Calculated properties

According to DFT-r2SCAN, the (11-20) surface of w-BN in P63mc (5.1 Å film) has an electron affinity of 2.3 eV. Measurements on BN (cubic, F-43m) find an electron affinity of -0.3 eV.

According to HSE06@PBE, the (11-20) surface of GeS in R3m (5.6 Å thin film) has an electron affinity of 3.8 eV. Experiment gives GeS (Pnma) an electron affinity of 4.11 eV (photoemission ionisation energy minus band gap).